Crystal; Space group; Case; measured; Method; Remark; Result
MoTiW2Se8; #25; under biaxial strain of +1% in the (010) plane; -; GFN1-xTB (tight binding); doubtful: it relaxed to a cell whose proportions differ from the given one's by over 8%; average volume per atom 19.3 Å3/atom
TaSi2CGe2; #156; -; -; GGA-PBEsol; -; density of states N(E) averaged over approximately EF ± 0.4 eV 0.383 states/eV per atom
NiFeB2; #74; under biaxial strain of +3% in the (001) plane; -; GGA-PBE; -; net magnetization 0.21 μB per atom
beta-Si3N4; #176; under biaxial strain of -2.4% in the (0001) plane; unstrained Si3N4 (P63/m): highest zone-centre phonon = 1047 cm⁻¹ (Raman); GGA-PBEsol; without LO-TO splitting; highest optical phonon frequency at Γ 1076 cm-1
CrMoO3F2; #11; -; -; PBE+U; -; net magnetization 0.57 μB per atom
VMnP2; #164; -; -; GGA-PBE; -; "density of states N(E) averaged over approximately EF ± 0.2 eV 0.729 states/eV per atom; mean magnitude of the group velocity on the Fermi surface 2.522 10⁵ m/s; spin polarization near the Fermi level -5.19 %; maximum local spin moment 1.814 Bohr magnetons"
ZrPbSe3; #99; fixed PbZrS3 cell; -; GGA-PBE; -; "average nearest-neighbor distance ⟨dNN⟩ 2.609 angstrom; mean radius of the first coordination shell around the selenium site 2.569 angstrom"
Zr3GeO8; #65; -; -; r²SCAN; -; "modulus of rigidity (Hill average) 107.5 GPa; E_VRH 277.9 GPa; Poisson's ratio (Voigt–Reuss–Hill average) 0.293; longitudinal wave velocity of the polycrystalline aggregate 8.184 km s⁻¹; transverse elastic wave velocity in the polycrystal 4.429 km s⁻¹"
karrooite (MgTi2O5); Cmcm; +1% biaxial strain in the (001) plane; unstrained MgTi2O5 (Cmcm): band gap = 3.6 eV (298 K); GFN1-xTB (tight binding); -; calculated lowest direct band-gap energy E_dir 1.773 eV
ordered InSe0.5S0.5; -; atomically thin sheet; -; LAK; doubtful; electron affinity 4.35 eV
HfTiTaN3; P-3m1; P-3m1 order with 0% unlike pairs; -; r²SCAN; -; formation enthalpy -1.59 eV atom⁻¹
NiAg2Si2O6; #43; -; -; PBE+U; -; average volume per atom 13.9 Å3/atom
IrRu5NbTa; #25; -; -; PET-OMat-S (machine-learned potential); -; average volume per atom 14.9 Å3/atom
ordered Zr0.125Ti0.875Si; #47; -; -; MACE-MPA-0 (machine-learned potential); -; average volume per atom 14.9 Å3/atom
ordered Hf0.8Zr0.2Se2; -; atomically thin sheet, biaxially strained in plane by +1.2%; -; r²SCAN; -; calculated lowest direct band-gap energy E_dir 1.102 eV
MoVSe4; #11; -; -; rev-vdW-DF2; doubtful: it includes the strain energy of another functional's geometry; formation enthalpy -0.63 eV atom⁻¹